Crystal; Space group; System; experiment; Functional; Remark; Result
CrPS4; -; sheet; -; DFT-LDA; -; ionization energy 5.59 eV
BaZrAu4Al4; P4mm; -; -; MACE-MPA-0 (machine-learned potential); -; bulk modulus 79 GPa
orthorhombic MgSiAs2 (magnesium silicon arsenide); Pna21, orthorhombic; -; -; DFT (PBE); -; formation energy -0.31 eV/atom
monoclinic aluminum zirconium oxide (Al2Zr2O7); C2/m, monoclinic; -; -; vdW-DF-C09; -; volume 12.2 Å³/atom
tetragonal ordered Ba0.5Sr0.5ZrO3; P4/mmm, tetragonal; biaxially strained by -3% in the (001) plane; -; DFT-LDA; -; strain normal to the (001) plane 1.546 %
rhombohedral ordered ZnSn0.5Ge0.5O3; R3, rhombohedral; uniaxial [0001] strain of +2%; -; DFT (PBE); doubtful; hole mass (harmonic mean over directions) 2.114 m_e
tetragonal Ti-W-Co compound TiWCo6; P4/mmm, tetragonal; biaxially strained by +2.25% in the (001) plane; -; DFT (PBE); -; "lattice constant a 5.171 Å; lattice constant c 3.512 Å; density 10.35 g/cm³; mean distance to the nearest neighbour 2.530 Å; shortest distance from Ti to its first shell of neighbours 2.545 Å; longest distance from Ti to its first shell of neighbours 2.586 Å"
zincblende silicon carbide; -; uniaxial [001] strain of -0.5%; unstrained SiC (3C (zinc blende), F-43m): highest zone-centre phonon = 797.5 cm⁻¹ (292 K, FTIR reflectance); PBE+D3(BJ); without LO-TO splitting; highest zone-center phonon frequency 798 cm-1
MgZnPI; -; sheet; -; MACE-MPA-0+D3(BJ) (machine-learned potential); without LO-TO splitting; highest zone-center phonon frequency 381 cm-1
ZrNBr (zirconium nitride bromide); -; two-dimensional (2D) nanosheet; -; GLLB-SC; -; calculated smallest direct gap 3.516 eV
HfZr3O8; Amm2; +1% biaxial strain in the (010) plane, other dimensions held; -; DFT (PBE); -; mean electron effective mass 0.83 m_e
orthorhombic ordered InTe0.5S0.5; Amm2, orthorhombic; -; -; DFT (PBEsol); doubtful: it includes the strain energy of another functional's geometry; energy relative to the Fmmm order -14.02 meV/atom
monoclinic niobium titanium oxide (NbTi3O8); P2/m, monoclinic; -; -; DFT (PBE); -; density of states within about 0.4 eV of the Fermi level 0.343 states/eV per atom
trigonal cadmium zinc telluride (Cd2ZnTe3); P3m1, trigonal; -; -; DFT (PBEsol); -; calculated band gap 0.65 eV
cubic Ta-Ni-Zn compound Ta6NiZn; Pm-3, cubic; -; -; DFT (PBEsol); -; volume 16.4 Å³/atom
trigonal Pb2Si6CGe7; P3m1, trigonal; P = 1.5 GPa; -; DFT (r2SCAN); -; density of states within about 0.4 eV of the Fermi level 0.161 states/eV per atom
eta2-AlCu; -; under biaxial strain of +2.4% in the (100) plane, other dimensions fixed; -; DFT (r2SCAN); -; density of states within about 0.2 eV of the Fermi level 0.210 states/eV per atom
PbSiGe2; Pmm2; -; -; DFT (PBE); -; density of states within about 0.2 eV of the Fermi level 0.070 states/eV per atom
tetragonal NbNO; I41md, tetragonal; biaxially strained by -1.5% in the (001) plane; -; DFT (PBEsol); -; strain normal to the (001) plane 2.386 %
Na2NiTiO4; P2/m; -0.75% biaxial strain in the (100) plane; -; CHGNet 0.3.0 (machine-learned potential); -; "energy relative to the unstrained cell 0.706 meV/atom; mean in-plane stress, positive in tension -1.408 GPa"
rhombohedral indium gallium nitride (InGa2N3); R3, rhombohedral; under biaxial strain of +2.4% in the (0001) plane, other dimensions fixed; -; DFT (PBE); -; mean electron effective mass 0.06 m_e
orthorhombic RuPtGeSi; Pmn21, orthorhombic; -; -; AM05; -; calculated band gap 0.00 eV
Ag2PdSn; P3m1; at 8 GPa; -; PET-OMat-S (machine-learned potential); -; volume 17.7 Å³/atom
trigonal scandium indium selenide (ScInSe3); P3m1, trigonal; -; -; r2SCAN+D3(BJ); -; formation energy -1.14 eV/atom